DFT results

r2SCAN gives MnCoFe4O8 in F-43m, cubic a total magnetic moment per atom of 0.86 μB per atom. In experiments on Co0.5Mn0.5Fe2O4 (Fd-3m), the saturation moment per atom is 0.53 μB (nanostructure, 4.2 K, VSM to 12 T). HSE06 predicts that B1 lithium hydride has a theoretical VBM–CBM gap of 4.04 eV. r2SCAN gives the Y_{Pb}⁰ defect in half-Heusler YAuPb (24-atom cell, from the pure elements) a formation enthalpy of 1.37 eV. HSE06@PBE gives the (110) face of cubic aluminum antimonide (4.4 Å film) a theoretical smallest direct gap of 2.136 eV. Experimentally, bulk AlSb (F-43m) has a smallest direct gap of 2.3 eV. PBE gives the Bi_{Ti} defect in cubic strontium titanate in Pm-3m, cubic (1 in 8) a lattice parameter a of 3.995 angstrom, a mean dopant–neighbour distance over the 6 closest atoms of 2.127 angstrom and a relative variation of the volume per atom of 4.521 %. r2SCAN gives La2Au6SnSiAl2 in C2/m, monoclinic a density of states within about 0.4 eV of the Fermi energy of 0.357 states/eV per atom. PBEsol predicts that a 2D slab of In6Te3SeS2 has a formation energy of -0.37 eV atom⁻¹. PET-OMat-S (machine-learned potential) gives the V_{Mo}⁰ defect in MoB4 (molybdenum tetraboride) in Immm, orthorhombic (40-atom cell, B-rich) a formation enthalpy of 3.34 eV.